Fe3GaSi2 [P6/mmm]
functional: r²SCAN
G: 98 GPa
Young's modulus: 241 GPa

VMoO5 [P4/n]
functional: r²SCAN+U+rVV10
G: 37 GPa
Young's modulus: 83 GPa

Rb2HgGeTe4 [I-42m]
functional: r²SCAN+rVV10
G: 11 GPa
Young's modulus: 28 GPa

stannite Cu2HgGeTe4 [I-42m]
functional: r²SCAN
G: 23 GPa
Young's modulus: 59 GPa

Nb25S48 [Cm]
functional: r²SCAN
G: 32 GPa
Young's modulus: 77 GPa

Co3Ga2Al2 [R-3m]
functional: r²SCAN
G: 79 GPa
Young's modulus: 199 GPa

NiRhSb6 [C2/m]
functional: PBEsol
G: 45 GPa
Young's modulus: 115 GPa

BeGa2Te4 [I-4]
functional: r²SCAN+rVV10
G: 27 GPa
Young's modulus: 66 GPa

TiV15O24 [P1]
functional: r²SCAN+U
G: 92 GPa
Young's modulus: 243 GPa

magnesite (MgCO3) [R-3c]
functional: r²SCAN+U
G: 72 GPa
Young's modulus: 179 GPa
measured: shear modulus = 68 GPa (Voigt-Reuss-Hill average of ultrasonic constants), Young's modulus = 169.7 GPa (magnesite)

MgIrGa [Pnma]
functional: r²SCAN
G: 32 GPa
Young's modulus: 88 GPa

CaB6 [Pm-3m]
functional: PBEsol
G: 84 GPa
Young's modulus: 213 GPa
measured: Young's modulus = 451 GPa (CaB6 type)

InTeS [P21/c]
functional: r²SCAN+rVV10
G: 9 GPa
Young's modulus: 23 GPa

TiV2O4 [P-1]
functional: r²SCAN+U
G: 91 GPa
Young's modulus: 231 GPa

AgCu3In4Se8 [P1]
functional: r²SCAN+rVV10
G: 20 GPa
Young's modulus: 54 GPa

MgBeSn2As4 [I-4]
functional: r²SCAN
G: 33 GPa
Young's modulus: 84 GPa

PtSn11O24 [Pmmm]
functional: r²SCAN
G: 98 GPa
Young's modulus: 255 GPa

ScZr16Si7 [I422]
functional: r²SCAN
G: 73 GPa
Young's modulus: 183 GPa

Cu3Al2 [R-3m]
functional: r²SCAN
G: 50 GPa
Young's modulus: 134 GPa
measured: Cu3Al2 (δ): Young's modulus = 174.4 GPa (nanoindentation)

La3Pd2Cu9 [Immm]
functional: r²SCAN+rVV10
G: 37 GPa
Young's modulus: 99 GPa

Zr4CoCu [P4/mcc]
functional: r²SCAN
G: 17 GPa
Young's modulus: 48 GPa

HfZrCo4B4 [P4/mmm]
functional: r²SCAN
G: 176 GPa
Young's modulus: 428 GPa

SrGe(PO4)2 [C2/m]
functional: r²SCAN
G: 60 GPa
Young's modulus: 147 GPa

LiPdPb4 [I4/mcm]
functional: r²SCAN+rVV10
G: 16 GPa
Young's modulus: 44 GPa